- cubic Sc2O3 [Ia-3]: PET-MAD-S 1.6 (machine-learned potential) mean atomic volume 11.9 Å^3/atom [experimental value: volume 11.96 Å³/atom (diffraction)]
- VTiCN [R3m], +1.2% uniaxial strain parallel to [0001]: r2SCAN mean atomic volume 9.4 Å^3/atom